First-principles data

Compound	Space group	System	Functional	Remark	Result	experimental value
WMoC	P-3m1, no. 164	-	v2-sregTM	-	calculated electronic band gap 0.0 eV	-
Ca7Mg2SN5	P1	close pair	PBEsol+D3(BJ)	doubtful: it includes the strain energy of another functional's geometry	binding energy Eb of the defect pair (negative for attraction) 0.343 eV	-
UO3	Pm-3m	-	GAM	-	average volume per atom 18 Å3/atom	volume 17.82 Å³/atom (diffraction)
OsSi2	Cmce, no. 64	-	DFT (r2SCAN)	-	calculated Eg^dir 1.210 eV	-
Sc2Ni2Si(0 1 0) surface	C2/c, no. 15	10.0 Å slab	AM05	-	WF 3.0 eV	-
Y8GeAs3Te4	R-3m, no. 166	Se-for-Te substitution (Se(Te)) (site 1 of 2), 1/8 substitution	SOGGA11	-	density of states within about 0.4 eV of the Fermi energy 0.323 states/eV per atom	-
Cs2Na3LiAs2	Pm	Pb substituting for Na (next to 3 As, 1 Li and 2 Na), 1 in 12	DFT (r2SCAN)	-	lattice parameter along the a axis 6.899 Å; unit-cell parameter b 5.025 Å; lattice parameter c 7.566 Å; average bond length at the dopant site (6 nearest neighbors) 3.064 Å; volume change per atom 1.496 %	-
ordered Pd5Zn0.25Cd0.75	I4/mmm, no. 139	-	DFT (r2SCAN)	-	average volume per atom 15 Å3/atom	-